Calculated properties

HgCs2Se in Fm-3m, no. 225 by PET-OMAD-S+D3(BJ) (machine-learned potential) -> heat of formation -0.8 eV per atom
VNb4N5 in I4/mmm, no. 139 by PBEsol (remark: doubtful: it includes the strain energy of another functional's geometry) -> heat of formation -1.4 eV per atom
ordered PbHf0.5Ti0.5O3 in Pmm2, no. 25 by SevenNet-0 (machine-learned potential) -> average volume per atom 14 Å^3/atom
Hf4C3Si in P63/mmc by PET-MAD-S 1.6 (machine-learned potential) -> heat of formation -1.0 eV per atom
zinc blende gallium nitride in F-43m, no. 216, +0.75% strain applied along the [111] axis by HSE06@PBE -> calculated band-gap energy 2.7 eV [experiment: unstrained GaN (zincblende, F-43m): band gap 3.23 eV (direct, modulated photoreflectance)]
BiSbTe3, isolated sheet by PBEsol -> E_vac − E_VBM 5.1 eV
ordered PbSe0.5Te0.5 in Cm, no. 8 by PET-OMat-S (machine-learned potential) -> average volume per atom 33 Å^3/atom
In8Sb5As3 in Pm by PET-OMat-S (machine-learned potential) -> isotropic shear modulus μ (Hill approximation) 20.81 GPa, aggregate Young's modulus Y (VRH) 53.11 GPa
CoY4O7 in P-1, no. 2 by r2SCAN -> calculated lowest unoccupied minus highest occupied band energy on the Brillouin-zone sampling grid (can exceed the band gap, 0 if smaller than 0.1 eV) 1.46 eV
ScBN2 in P4/mmm by PBE -> average Fermi velocity 4.568 10⁵ m/s, isotropic shear modulus μ (Hill approximation) 122.4 GPa, aggregate Young's modulus Y (VRH) 305.0 GPa, single-crystal elastic constant C11 431.7 GPa, single-crystal elastic constant C12 41.89 GPa, single-crystal elastic constant C13 132.2 GPa
WMoS4, sheet by r2SCAN -> E_vac − E_VBM 6.0 eV
CuGdLaO4 in I4mm, no. 107 by PBE -> net spin moment 1.0 μB/atom
ordered Ba0.5Sr0.5TiO3 in P4/mmm, no. 123, 12 GPa by AM05 -> calculated smallest direct gap 2.113 eV [experiment: Ba0.5Sr0.5TiO3 (alloy, Pm-3m): smallest direct gap 3.96 eV (film, optical transmittance)]
Sn3GeSi3 in Cm, no. 8 by PET-OMAD-S (machine-learned potential) -> lowest q = 0 optical phonon frequency ν_opt (minus sign if imaginary) 28.14 cm^-1
ZrCaC4 in P-1, no. 2, +2.4% equibiaxial strain in (001) by PBE -> average volume per atom 14 Å^3/atom
Al3PAs2 in P3m1, no. 156 by GW (G0W0@PBE) -> calculated smallest direct gap 2.663 eV